Calculated properties

In7GaSe4S4 (P3m1), +1.5% uniaxial strain along [0001] / PET-OMat-S+D3(BJ) (machine-learned potential) / average volume per atom 27.6 A^3/atom
KCN (R3m, no. 160), at 5 GPa / BLYP / average volume per atom 17.4 A^3/atom
C₁₂H₁₆Cl₂AgN₄O₈ (P1̄, no. 2) / HSE06+D3(BJ) / average volume per atom 9.9 A^3/atom
RbFeO6I (P312), at 20 GPa / HSE06 / average volume per atom 12.3 A^3/atom
PdPtCu₂O₄ (P2/m, no. 10), -3% uniaxial strain along [001] / PBEsol / average volume per atom 10.9 A^3/atom
Co₃PtCu₄ (P2/m, no. 10), -0.8% biaxial strain in the (001) plane / r2SCAN / average volume per atom 11.9 A^3/atom
orthorhombic Ni₂Si, -2.25% biaxial strain in the (100) plane / HSE06 / average volume per atom 10.7 A^3/atom; vs measured: unstrained Ni2Si (Pnma): volume = 10.92 Å³/atom (diffraction)
Zr₄C₂NO (Imma, no. 74) / PBEsol / average volume per atom 12.3 A^3/atom
C₆H₈N₂O₂ (P2₁/c, no. 14), -1.2% biaxial strain in the (001) plane / rVV10 / average volume per atom 8.4 A^3/atom; vs measured: unstrained C6H8N2O2 (P21/c): volume = 9.31 Å³/atom (293 K, diffraction)
NbW₂S₄Se₂ (P3̄m1, no. 164) / GFN1-xTB (tight binding) / average volume per atom 16.5 A^3/atom
Cd₅Hg₃Se₆Te₂ (R3m, no. 160), +1.5% uniaxial strain along [1-100] / HISS / average volume per atom 30.2 A^3/atom
SrTa₂O₆ (C2/m, no. 12) / SevenNet-l3i5 (machine-learned potential) / average volume per atom 15.1 A^3/atom; vs measured: SrTa2O6 (Pnma): volume = 13.12 Å³/atom (diffraction)
Mo₁₂As₃P (Fm3̄, no. 202) / PET-MAD-S 1.6 (machine-learned potential) / average volume per atom 14.8 A^3/atom
D022 NbPd₃, -3% biaxial strain in the (110) plane / PBEsol / average volume per atom 14.5 A^3/atom; vs measured: unstrained NbPd3 (I4/mmm): volume = 14.90 Å³/atom (diffraction)
In2Al3N5 (C2/m), +2% biaxial strain in the (001) plane / PET-MAD-S 1.6+D3(BJ) (machine-learned potential) / average volume per atom 10.2 A^3/atom
Cd₄ZnSe₅ (I4̄, no. 82), -2.4% biaxial strain in the (001) plane / Stillinger-Weber (force field) / average volume per atom 25.9 A^3/atom